{"compound": "tetragonal ordered AlP0.5Sb0.5", "space_group": "#115", "system": "under 4 GPa pressure", "method": "SCAN", "CBM effective mass [m0]": 0.26}
{"compound": "rhombohedral VNbCB", "space_group": "#160", "method": "MACE-MPA-0 (machine-learned potential)", "modulus of rigidity (Hill average) [GPa]": 167.2, "E_Hill [GPa]": 418.4, "elastic stiffness c11 [GPa]": 472.6, "elastic stiffness c12 [GPa]": 159.2, "elastic stiffness c13 [GPa]": 199.3, "elastic stiffness c33 [GPa]": 462.4}
{"compound": "cubic Ti3AlGe", "space_group": "#221", "method": "DFT-r2SCAN", "wavenumber of the lowest-lying optical phonon at the Brillouin zone centre (negative if imaginary) [cm^-1]": -119.7}
{"compound": "hcp scandium", "system": "uniaxial strain ∥ [0001]: -4.5%", "method": "PET-OMAD-S (machine-learned potential)", "remark": "without LO-TO splitting", "highest phonon wavenumber at q = 0 (without LO–TO splitting) [cm^-1]": 223, "observed": "unstrained Sc (P63/mmc): highest zone-centre phonon = 230.5 cm⁻¹ (inelastic neutron scattering)"}
{"compound": "cubic K4Br3F", "space_group": "#221", "method": "DFT (LDA)", "remark": "doubtful: the cell and its end members may not have kept one structure", "ΔH_mix relative to KF (Fm-3m) and KBr (Fm-3m) [meV per atom]": 119.0}
{"compound": "fluorite-type silicon dioxide", "method": "DFT-PBEsol", "V/N [Å³/atom]": 7.8, "observed": "SiO2 (P3221): volume = 12.56 Å³/atom (diffraction)"}
{"compound": "CdCS3", "space_group": "R-3c", "method": "SevenNet-0+D3(BJ) (machine-learned potential)", "elastic stiffness c44 [GPa]": 10.73, "ν_VRH": 0.401, "longitudinal sound velocity v_l (polycrystalline) [km s⁻¹]": 4.379, "polycrystalline shear wave velocity [km s⁻¹]": 1.783, "Debye temperature from elastic constants [K]": 222.3}
{"compound": "L10 titanium monoaluminide", "system": "uniaxial strain ∥ [110]: -1%", "method": "DFT-PBEsol", "a [Å]": 2.785, "c-axis lattice parameter [Å]": 4.055, "density ρ [g/cm³]": 3.951, "average nearest-neighbor distance ⟨d_NN⟩ [Å]": 2.785, "shortest Al nearest-neighbour distance [Å]": 2.785, "first-shell Al bond distance (max.) [Å]": 2.836, "observed": "TiAl (tetragonal P4/mmm): a = 2.826, c = 4.074 Å (phase in multiphase Dy-doped Ti-Al alloy, XRD Rietveld refinement); unstrained TiAl (γ, L1_0, P4/mmm): density = 3.837 g/cm³"}
{"compound": "TiRu3Ta2", "space_group": "P-3m1", "method": "DFT-r2SCAN", "DOS near E_F (about ±0.2 eV) [states/eV per atom]": 1.022, "free-carrier plasma energy averaged over all directions [eV]": 5.026, "bare in-plane plasma frequency ω_p,ab [eV]": 4.873, "c-axis unscreened plasma energy [eV]": 5.321, "(ρλ)_avg over directions [10⁻¹⁶ Ω m²]": 8.194, "ρ_0λ within the basal plane [10⁻¹⁶ Ω m²]": 8.441}
{"compound": "cubic cadmium(II) sulfide", "space_group": "#216", "system": "ε_biax = +1.2% in the (001) plane", "method": "GLLB-SC", "CBM effective mass [m0]": 0.17, "observed": "unstrained CdS (phase not stated): electron mass = 0.21 m_e (weighted average over directions)"}
{"compound": "ZrTiHf2N4", "space_group": "I-4m2", "method": "DFT-r2SCAN", "DOS near E_F (about ±0.2 eV) [states/eV per atom]": 0.346}
{"compound": "orthorhombic Hf3SnO8", "space_group": "#71", "method": "DFT-PBEsol", "directionally averaged hole effective mass (harmonic mean) [m0]": 1.830, "modulus of rigidity (Hill average) [GPa]": 100.9, "E_Hill [GPa]": 262.3, "max. Γ phonon freq. (computed cell) [cm^-1]": 785.0, "ΔH_mix relative to SnO2 (P42/mnm) and HfO2 (P42/mnm) [meV per atom]": 16.10, "ν_VRH": 0.300}